Simulation summary

Compound & Space group & System & Theory & Result & observed \\
\hline
PtCuAl intermetallic & F-43m & - & PBE & volume 16.0 Å³/atom & - \\
body-centered cubic molybdenum & - & - & PET-OMAD-S (machine-learned potential) & volume 15.3 Å³/atom & volume 15.57 Å³/atom (diffraction) \\
tetragonal perovskite SRO & I4/mcm & - & HSE06 & maximum local spin moment 1.156 μB & SrRuO3 (perovskite, Pnma): ordered moment 1.4 μB (for Ru, neutron diffraction) \\
lead platinum arsenide PbPtAs2 & R3m & at 4 GPa & BLYP & calculated band gap E_g 0.00 eV & - \\
LaGa2 intermetallic & P6/mmm & - & PBEsol & theoretical density 6.686 g/cc; ⟨d_NN⟩ 2.743 Å; unit-cell parameter a 4.272 Å; unit cell dimension c 4.374 Å; avg. NN distance at the Ga site (3 neighbors) 2.466 Å & a = 4.32, c = 4.427 Å (C32) \\
RuCu intermetallic & Cmmm & - & PBEsol & mean density of states in a window of roughly ±0.2 eV centred on E_F 1.281 states/eV per atom; mean Fermi velocity ⟨v_F⟩ 3.542 10⁵ m/s & - \\
rutile germanium dioxide & P4_2/mnm & started as Pnnm & PBEsol & lowest optical phonon frequency at Γ (imaginary shown as negative) 151.3 cm^-1; average high-frequency dielectric constant 4.404; directionally averaged long-wavelength refractive index 2.099 & electronic permittivity 4.4 (along c), refractive index 2.05 (tetragonal, rutile) \\
Pb2SSe & - & sheet & PBE & lowest optical phonon frequency at Γ (imaginary shown as negative) 26.25 cm^-1 & - \\